Calculated properties

When ZB InP (+2% isotropic strain within the (001) plane) is calculated with LDA, the mean atomic volume is 26 A^3/atom. In experiments on unstrained InP (F-43m), the volume is 25.41 Å³/atom (diffraction).
We ran GGA-PBE on monoclinic ZrHfO₄ (zirconium hafnium oxide) [P2/c] and found that its mean atomic volume is 14 A^3/atom.